Calculated properties

K2Mn2O3 (No. 14), under biaxial strain of -2.25% in the (100) plane / PET-OMat-S (machine-learned potential) / volume 16.7 A^3/atom
NbWTi2O8 (No. 44) / PET-MAD-S 1.6 (machine-learned potential) / bulk modulus K 229 GPa
ReSSe (P3m1) / r²SCAN / N(E) within ~0.4 eV of E_F 0.674 states/eV per atom
PbFCl (F-43m) / GGA-PBE / volume 24.1 A^3/atom [experimental value: PbFCl (P4/nmm): volume 20.40 Å³/atom (diffraction)]
Ni6BSi2 (P-62m), +1% biaxial strain in the (0001) plane / GGA-PBEsol / N(E) within ~0.2 eV of E_F 0.470 states/eV per atom
SnWO5 (No. 9), [010] axis strained by -3%, remaining dimensions unchanged / TPSS / theoretical smallest valence-to-conduction band gap at the same k-point 1.582 eV
hieratite (KSF) / SevenNet-0 (machine-learned potential) / volume 15.7 A^3/atom [experimental value: volume 14.95 Å³/atom (298 K, diffraction)]
ZrTi2W3N6 (No. 156) / r²SCAN / volume 10.3 A^3/atom
ZrTiInN (No. 187), under biaxial strain of -0.75% in the (0001) plane / GGA-PBE / lattice strain Δd/d_0 of the (0001) planes 0.575 %
YPdGe (No. 216) / LDA / formation energy from the elements -0.82 eV atom⁻¹
Ni2AuSn (No. 225) / LDA / volume 13.9 A^3/atom
Hf2TiNb4N7 (Imm2), +1.12% shear strain between [100] and [001] / GGA-PBEsol / average nearest-neighbor distance 2.160 Å / distance from hafnium to the closest atom in its first coordination shell 2.164 Å / longest Hf–neighbour distance in the first coordination sphere 2.196 Å
Cd2PI (No. 156), +2% [11-20] uniaxial strain / LDA / minimum optical phonon frequency ω_min at the Γ point (imaginary modes negative) 27.82 1/cm
ordered CdS0.5Se0.5 (No. 160), under biaxial strain of +0.5% in the (0001) plane / SevenNet-0+D3(BJ) (machine-learned potential) / volume 27.1 A^3/atom
Zr4CN3 (Pm-3m) / GGA-PBEsol / unit-cell edge length a 4.581 Å / density 7.237 g/cm3 / average nearest-neighbor distance 2.290 Å
In3SbTe6 (No. 160) / LDA / N(E) within ~0.2 eV of E_F 0.282 states/eV per atom
La2NiMnS6 (No. 225) / GGA-PBE / N(E) within ~0.2 eV of E_F 0.340 states/eV per atom / degree of spin polarisation around E_F -15.16 % / largest local spin magnetic moment μ_spin 3.206 μB
indium(II) telluride (No. 194), +1.5% [11-20] uniaxial strain / r2SCAN+rVV10 / volume 36.2 A^3/atom [experimental value: unstrained InTe (Fm-3m): volume 29.22 Å³/atom (diffraction)]
Ga6PAs5 (P3m1) / PET-OMAD-S (machine-learned potential) / minimum optical phonon frequency ω_min at the Γ point (imaginary modes negative) 36.55 1/cm
copper metastannate (No. 155) / SevenNet-l3i5 (machine-learned potential) / formation energy from the elements -1.07 eV atom⁻¹
wurtzite magnesium monoxide, (11-20) biaxial strain, ε_∥ = +3%, ε_⊥ = 0 / GGA-PBEsol / minimum optical phonon frequency ω_min at the Γ point (imaginary modes negative) 183.2 1/cm / average high-frequency dielectric constant 3.060 [experimental value: unstrained MgO (rocksalt, Fm-3m): electronic permittivity 2.95 (single crystal, 295 K, infrared reflectance)]
Sc2LaAlO6 (No. 146) / SevenNet-0 (machine-learned potential) / volume 11.8 A^3/atom
La2Cu2I (P-6m2) / GGA-PBEsol / volume 26.1 A^3/atom
Cr3Se4, free-standing 2D crystal / GGA-PBEsol / unit-cell edge length a 3.590 Å / average nearest-neighbor distance 2.500 Å / distance between the outermost atomic planes 9.028 Å / distance from selenium to the closest atom in its first coordination shell 2.436 Å / longest Se–neighbour distance in the first coordination sphere 2.674 Å